YSbSe3 (space group P2_1/m, no. 11); DD-RSH-CAM with spin-orbit coupling; theoretical band gap 1.41 eV
Y2HfO5 (space group Cmcm); HSE06; theoretical band gap 5.82 eV
silver magnesium gallium telluride AgMgGaTe3 (space group Cm, no. 8); HSE06; theoretical band gap 1.02 eV
vanadium nickel phosphide VNi2P3 (space group Pnma, no. 62); r²SCAN; theoretical band gap 0.00 eV
Ag2SiTe2S (space group Cmc2_1, no. 36); HSE06; theoretical band gap 1.30 eV
sodium zinc oxide Na2ZnO2 (space group P2_1/c, no. 14); HSE06; theoretical band gap 3.09 eV
Mg2Cd2TeSe3 (space group C2); DD-r2SCANH with spin-orbit coupling; theoretical band gap 2.82 eV
garnet-type La3Sc2Ga3O12; HSE06; theoretical band gap 5.02 eV
magnesium mercury telluride Mg2HgTe3 (space group Imm2, no. 44); HSE06; theoretical band gap 2.04 eV
PbGa2O4 (space group Ama2); HSE06; theoretical band gap 4.73 eV
protactinium vanadium oxide PaVO5 (space group Pbcm, no. 57); HSE06; theoretical band gap 3.15 eV
rhenium telluride ReTe2 (space group P-1, no. 2); HSE06; theoretical band gap 0.88 eV
platinum sulfide PtS2 (space group P-3m1, no. 164); QSGW; theoretical band gap 0.63 eV; vs lab value: band gap = 0.95 eV
Ag2BeGeO4 (space group I-4); HSE06; theoretical band gap 2.21 eV
Cd2ZnSe3 (space group Cmc21); HSE06; theoretical band gap 1.82 eV; vs lab value: Cd2ZnSe3 (alloy, P63mc): band gap = 1.99 eV (295 K, photoluminescence)
Sc2In4O9 (space group P-3c1); r²SCAN; theoretical band gap 3.06 eV
thallium silver selenide TlAgSe (space group Pnma, no. 62); HSE06; theoretical band gap 1.07 eV
barium yttrium telluride BaY2Te4 (space group Pnma, no. 62); DD-r2SCANH with spin-orbit coupling; theoretical band gap 1.58 eV
β-SeO2; DD-r2SCANH with spin-orbit coupling; theoretical band gap 6.22 eV
beta-NaFeO2-type ZnGeN2; HSE06; theoretical band gap 3.28 eV; vs lab value: band gap = 3.4 eV (photoluminescence)
Ca3Al2O6 (space group R-3); r²SCAN; theoretical band gap 3.95 eV
PrInO3 perovskite; r²SCAN (remark: 4f levels left out); theoretical band gap 3.39 eV
ZrSn(BO3)2 (space group R-3, no. 148); HSE06; theoretical band gap 4.63 eV
Zn2GeSiN4 (space group Pmn2_1, no. 31); HSE06; theoretical band gap 3.48 eV
indium aluminum phosphide In2AlP3 (space group Imm2, no. 44); r2SCANh; theoretical band gap 2.33 eV
magnesium zinc phosphide MgZn2P2 (space group P-3m1, no. 164); HSE06; theoretical band gap 1.25 eV
Mg2Sn2As3P (space group C2, no. 5); HSE06; theoretical band gap 1.44 eV
Sc2(CN2)3 (space group R-3c, no. 167); HSE06; theoretical band gap 4.71 eV
tin oxide SnO2 (space group I-42d, no. 122); HSE06; theoretical band gap 4.01 eV; vs lab value: SnO2 (P42/mnm): band gap = 3.5 eV (approximate)
scandium titanium antimonide ScTiSb (space group P4/nmm, no. 129); r²SCAN; theoretical band gap 0.00 eV
cesium praseodymium mercury telluride CsPrHgTe3 (space group Cmcm, no. 63); HSE06 (remark: 4f levels left out); theoretical band gap 1.70 eV
LaSbO4 (space group P2_1/c, no. 14), spin-restricted; r²SCAN; theoretical band gap 3.52 eV